Computed values

* rhombohedral SrLa₂SnO₆ in #146: r2SCAN meta-GGA calculated band gap 4.16 eV
* tetragonal RbCsMgBrCl₃ in #107, (001) biaxial strain, ε = +3%: HSE06 hybrid DFT volume 33.3 Å³/atom
* alpha-iron disilicide, [001] axis strained uniaxially by -2%: DFT-LDA volume 11.8 Å³/atom [observed: unstrained FeSi2 (P4/mmm): volume 12.47 Å³/atom (diffraction)]
* trigonal Hf₂CoCuGe₂ in #156: MACE-MPA-0 (machine-learned potential) lowest optical phonon at the zone centre (negative if imaginary) 97.04 cm⁻¹
* PbO2 in I41/amd: PET-MAD-S 1.6 (machine-learned potential) volume 16.1 Å³/atom [observed: PbO2 (P42/mnm): volume 13.87 Å³/atom (diffraction)]
* Eu4SSe2Te in Cmmm: SevenNet-l3i5 (machine-learned potential) (remark: without LO-TO splitting) highest zone-center phonon 180 cm-1
* monoclinic Ba₃SrAsSe₂I in #6: PET-OMat-S+D3(BJ) (machine-learned potential) formation energy -1.77 eV/atom
* rhombohedral Al₅P₄As in #160: GFN1-xTB (tight binding) volume 21.5 Å³/atom